{"compound": "AuCu3-type In3Y", "space_group": "Pm-3m, No. 221", "method": "PET-OMat-S (machine-learned potential)", "volume [Å³ per atom]": 25.3, "experiment": "volume = 24.33 Å³/atom (diffraction)"}
{"compound": "SiC", "space_group": "P3m1", "system": "-1.5% biaxial strain in the (0001) plane", "method": "r2SCAN+D4", "volume [Å³ per atom]": 10.4, "experiment": "unstrained SiC (R3m): volume = 10.33 Å³/atom (diffraction)"}
{"compound": "Au2S (gold(I) sulfide)", "space_group": "Pn-3m, No. 224", "system": "(001) in-plane biaxial strain of +1%", "method": "GGA-PBEsol", "volume [Å³ per atom]": 23.9, "experiment": "unstrained Au2S (Pn-3m): volume = 21.09 Å³/atom (diffraction)"}
{"compound": "ZnSn2O3", "space_group": "P-3m1, No. 164", "method": "r²SCAN", "volume [Å³ per atom]": 13.8}
{"compound": "AlBNP", "space_group": "P3m1, No. 156", "method": "GGA-PBEsol", "volume [Å³ per atom]": 11.4}
{"compound": "purple plague (AuAl2)", "space_group": "Fm-3m", "system": "at 7.5 GPa", "method": "EAM (force field)", "volume [Å³ per atom]": 18.1, "experiment": "AuAl2 (Fm-3m) at ambient pressure: volume = 18.00 Å³/atom (diffraction)"}
{"compound": "CsAu (cesium auride)", "space_group": "Pm-3m, No. 221", "system": "(001) in-plane biaxial strain of +1%", "method": "GGA-PBEsol", "volume [Å³ per atom]": 36.0, "experiment": "unstrained CsAu (Pm-3m): volume = 38.60 Å³/atom (293 K, diffraction)"}
{"compound": "Ga2Hg", "space_group": "Fm-3m, No. 225", "method": "GGA-PBEsol", "volume [Å³ per atom]": 21.8}